First-principles data

RhO$_{2}$ in Pa-3 by TM (remark: doubtful: it includes the strain energy of another functional's geometry) => E$_{f}$ -0.83 eV/atom; vs experimental value: RhO2 (P42/mnm): formation enthalpy = -244.9 kJ/mol (powder, 298.15 K, solid-state EMF cell)
Ba$_{2}$Sr$_{2}$O$_{3}$ in Cmm2 by AM05 => E$_{f}$ -2.23 eV/atom